With GGA-PBEsol, we obtain for AlVO4 (aluminium vanadate) (C2/m, #12) a formation energy of -2.68 eV per atom.
Calculations on AlCdRhIr (F-43m, #216) with GGA-PBEsol yield a lowest optical phonon at the zone centre (negative if imaginary) of 155.2 cm⁻¹.
With PET-OMAD-S (machine-learned potential), we obtain for AlAg2BTe4 (I-4, #82) a formation energy of -0.02 eV per atom.
With WC, we obtain for LuRbS2 (P6_3/mmc, #194) a calculated band gap of 2.22 eV. Measurements on LuRbS2 (R-3m) find a band gap of 4.0 eV (doped, band edge in photoluminescence excitation).
With GGA-PBEsol, we obtain for VTiZr4Hf2N4 (Imm2, #44) a density of states within about 0.4 eV of the Fermi level of 0.520 states/eV per atom and a highest zone-centre vibration of the computed cell of 568.7 cm⁻¹.
With HSE, we obtain for In5AgLa (P4/mmm, #123) a formation energy of -0.35 eV per atom.
Calculations on Ga2CaSiN4 (I-42m, #121) (at 6 GPa) with r²SCAN-L yield a volume of 11.3 Å³ per atom.
With optPBE-vdW, we obtain for ThNF (thorium nitride fluoride) (R-3m, #166) ((0001) in-plane biaxial strain of +2.25%) a volume of 16.4 Å³ per atom.
Calculations on YMo5 (P4/mmm) with vdW-DF-cx yield a calculated band gap of 0.00 eV.
With r²SCAN+D3(BJ)+SOC, we obtain for GaAl2InAs2Sb2 (Pm, #6) a volume of 26.9 Å³ per atom.
With HSE, we obtain for Ag2BaSi2 (I4/mmm, #139) ((110) plane strained biaxially by +2%, remaining dimensions unchanged) a calculated band gap of 0.00 eV.
Calculations on alpha-Cs3Sb2Cl9 (P-3m1) with GGA-PBEsol yield a lowest optical phonon at the zone centre (negative if imaginary) of 23.35 cm⁻¹.